Calculated properties

Compound  Space group  Case  Functional  Remark  Result  lab value
rhombohedral KBrCl$_{2}$  R$\bar{3}$m  +1.5% shear deformation between [1$\bar{1}$00] and [0001]  HSE06  -  computed minimum direct band gap 4.004 eV; E$_{strain}$ 0.014 meV atom⁻¹; shearing stress 0.008 GPa  -
trigonal In$_{3}$Ga$_{5}$Se$_{5}$S$_{3}$  P3m1  under 3 GPa pressure  HISS  -  computed minimum direct band gap 2.055 eV  -
rhombohedral SbInS$_{3}$  R3c  -  vdW-DF  -  computed minimum direct band gap 1.160 eV  -
Cs2K3NaH4F2  C2  +1.5% biaxial strain in the (001) plane, other dimensions held  mTASK  -  computed minimum direct band gap 7.395 eV  -
monoclinic TiSe$_{2}$Br$_{2}$  C2/m  in the unit cell of ZrSe$_{2}$Br$_{2}$  LDA  -  computed minimum direct band gap 0.651 eV  -
tetragonal Rb$_{2}$TaSI$_{5}$  I4mm  -  rev-vdW-DF2  -  computed minimum direct band gap 0.683 eV  -
monoclinic CdSbO$_{2}$I  P2$_{1}$/m  -  PBEsol  -  computed minimum direct band gap 1.915 eV  -
rhombohedral Ba$_{2}$SrV$_{2}$O$_{8}$  R$\bar{3}$m  -  AK13  -  computed minimum direct band gap 4.420 eV  -
hexagonal ZrSiC$_{2}$  P6$_{3}$mc  -2.25% biaxial strain parallel to (0001)  M11  -  computed minimum direct band gap 5.834 eV  -
rhombohedral LaAlO$_{3}$  -  uniaxial strain ε = -1.6% along [0001]  HSE06  -  computed minimum direct band gap 5.337 eV  unstrained LaAlO3 (perovskite, R-3c): band gap 5.6 eV
trigonal CsLiZnTe$_{2}$  P3m1  -  HSE06  -  computed minimum direct band gap 1.622 eV  -
BaK2O4Pt  I-4m2, no. 119  -  HSE06  doubtful  computed minimum direct band gap 0.613 eV  -
monoclinic Hg$_{3}$ZnS$_{3}$Te  Pm  -  HISS  -  computed minimum direct band gap 0.954 eV; m$_{h}$* (harmonic average over directions) 0.236 m₀  -
tetragonal NaMgSb  P4/nmm  -  evGW0@r2SCAN  -  computed minimum direct band gap 2.037 eV  -
trigonal InSiO$_{3}$  P$\bar{3}$1m  -  r2SCAN0  -  computed minimum direct band gap 4.542 eV  -
tetragonal CsCaBN$_{2}$  I$\bar{4}$m2  -  HSE06  -  computed minimum direct band gap 1.561 eV  -
rhombohedral PdZnF$_{6}$  R$\bar{3}$  -  HSE06  -  computed minimum direct band gap 3.732 eV  -
Au2CdSiSeTe3  Cm  on the lattice of Ag2CdSiSeTe3  HSE06  -  computed minimum direct band gap 0.405 eV  -
Ca3SeC3  P-6m2  -0.75% uniaxial strain along [0001]  rev-vdW-DF2  -  computed minimum direct band gap 1.986 eV  -
cubic ZrAuAl  F$\bar{4}$3m  under biaxial strain of +2% in the (001) plane, other dimensions fixed  HSE12  -  computed minimum direct band gap 0.920 eV  -
Mg2SnSiN4  I-42m  -4.5% uniaxial strain along [100]  r2SCANh  -  computed minimum direct band gap 3.094 eV  -
rhombohedral Be$_{2}$Cd$_{3}$Se$_{5}$  R3m  -  HSE06  -  computed minimum direct band gap 1.855 eV  -
tetragonal CdZn$_{2}$SeTe$_{2}$  I$\bar{4}$m2  -  HSE06  -  computed minimum direct band gap 1.692 eV; m$_{h}$* (harmonic average over directions) 0.247 m₀  -
Sn2OFBr  Cmme  +5.4% shear strain between [010] and [001]  LDA  -  computed minimum direct band gap 1.678 eV  -
tetragonal Ag$_{2}$InBSe$_{4}$  I$\bar{4}$  -  r2SCAN+rVV10  -  computed minimum direct band gap 1.048 eV  -
trigonal B$_{3}$P$_{2}$Sb  P3m1  -1% biaxial strain parallel to (0001)  PBEsol  doubtful: the gap is so narrow that the bands may be crossed or inverted  computed minimum direct band gap 1.696 eV  -
chalcopyrite AgInTe$_{2}$  -  uniaxial strain ε = +1.5% along [110]  PBEsol+D3(BJ)  doubtful: the gap is so narrow that the bands may be crossed or inverted  computed minimum direct band gap 0.142 eV  unstrained AgInTe2 (I-42d): smallest direct gap 1.12 eV (300 K, absorption)
orthorhombic ScGaAlN$_{3}$  Imm2  under 7.5 GPa pressure  LMBJ  -  computed minimum direct band gap 3.114 eV  -
rhombohedral BeCd$_{2}$ZnTe$_{4}$  R3m  +3% biaxial strain parallel to (0001)  HSE06  -  computed minimum direct band gap 1.855 eV; E$_{strain}$ 13.16 meV atom⁻¹; half-trace of the in-plane stress tensor (compression negative) 2.229 GPa  -
hexagonal Ba$_{2}$Ag$_{2}$AsSb  P$\bar{6}$m2  -  HSE06  -  computed minimum direct band gap 0.371 eV; m$_{h}$* (harmonic average over directions) 0.092 m₀; Voigt–Reuss–Hill shear modulus 29.38 GPa; aggregate Young's modulus Y (VRH) 72.16 GPa; single-crystal elastic constant C11 102.5 GPa; single-crystal elastic constant C12 32.20 GPa  -
rhombohedral K$_{3}$ScCl$_{6}$  R$\bar{3}$  uniaxial strain ε = +0.8% along [0001]  mTASK  -  computed minimum direct band gap 5.919 eV  -
cotunnite-type SnCl$_{2}$  Pnma  -  HSE06  -  computed minimum direct band gap 4.265 eV  band gap 3.9 eV (300 K, diffuse reflectance)